When ZnSr2TeO6 (C2/m) is measured, the band gap is 4.14 eV (powder, 298 K, diffuse reflectance). With DFT-HSE06, we obtain for ZnSr2TeO6 in C2/m a calculated max. energy gap near E_F of 3.464 eV and a calculated gap between the highest occupied and lowest unoccupied levels of 3.464 eV.